r²SCAN predicts that Na4GeO3 (Cc, monoclinic) (keeping the Na4SnO3 lattice) has a computed E_gap of 2.13 eV. GGA-PBE gives InGa3P3Sb (Pmm2, orthorhombic) (under uniaxial strain of -2.4% in the [100] direction) a computed E_gap of 0.00 eV. LDA gives Ga3ScAl2N6 (P31m, trigonal) a computed E_gap of 3.01 eV. HSEsol gives a sheet of WMoSe4 a computed E_gap of 1.98 eV. PBE+D2 predicts that CaMn2Te3 (P-3m1) (remark: not the ground state) has a computed E_gap of 0.00 eV. GGA-PBEsol predicts that PbSrHf2O6 (Fm-3m, cubic) has a computed E_gap of 3.18 eV. In the lab, unstrained Cd0.5Ca0.5O (alloy, Fm-3m) shows an optical gap of 2.83 eV. HSE06@PBE predicts that CaCdO2 (P4/mmm, tetragonal) (+3.6% isotropic strain within the (001) plane) has a computed E_gap of 1.41 eV. GGA-PBEsol predicts that Ge5Sn (I-4m2, tetragonal) (+1.5% [001] uniaxial strain, lateral dimensions fixed) has a computed E_gap of 0.00 eV. GGA-PBE gives Al4P2AsSb (P-42m, tetragonal) (under uniaxial strain of -2.4% in the [110] direction) a computed E_gap of 0.38 eV. GW (G₀W₀@PBE) gives ScTaO4 (Cmmm, orthorhombic) (-3.6% isotropic strain within the (001) plane) a computed E_gap of 4.11 eV. GGA-PBE gives HfZrO4 (Pc, monoclinic) a computed E_gap of 3.98 eV. HSE06@PBE predicts that Ga2AlP2As (P3m1) (-2% uniaxial strain along [1-100]) has a computed E_gap of 1.91 eV. HSE predicts that half-Heusler ScNiBi (F-43m) has a computed E_gap of 0.28 eV. HSE predicts that ScIn2YN4 (P3m1) has a computed E_gap of 1.80 eV. Measurements on BP (F-43m) find a band gap of 2.1 eV (indirect). HSE06@PBE predicts that wurtzite BP (P63mc, hexagonal) has a computed E_gap of 1.77 eV. In the lab, SnS1.25Se0.75 (alloy, P-3m1) shows an optical gap of 1.71 eV (300 K, piezoreflectance). revTPSS gives Sn4S5Se3 (Pm, monoclinic) (ordering with Pm symmetry, 50% of pairs unlike) a computed E_gap of 0.78 eV. Experimentally, unstrained ZrN (Fm-3m) has a band gap of 0 eV (a metal, no gap). GGA-PBEsol gives ZrN (P63/mmc, hexagonal) (-4.5% isotropic strain within the (0001) plane) a computed E_gap of 0.00 eV. LDA predicts that Ti2Ta (P3m1, trigonal) has a computed E_gap of 0.00 eV. HSE06@PBE predicts that GaAl2As3 (P3m1, trigonal) has a computed E_gap of 1.85 eV. LDA gives NiW (Pmm2, orthorhombic) a computed E_gap of 0.00 eV. RPBE gives cubic perovskite CaHfO3 (Pm-3m, cubic) a computed E_gap of 3.66 eV. r²SCAN+D3(BJ) gives InB5N6 (P3m1, trigonal) a computed E_gap of 0.00 eV. AM05 gives PdNiGe (P3m1, trigonal) (+0.8% isotropic strain within the (0001) plane) a computed E_gap of 0.00 eV. HSE06@PBE predicts that ZrGe2SiO8 (C2, monoclinic) (-3% isotropic strain within the (001) plane) has a computed E_gap of 6.27 eV.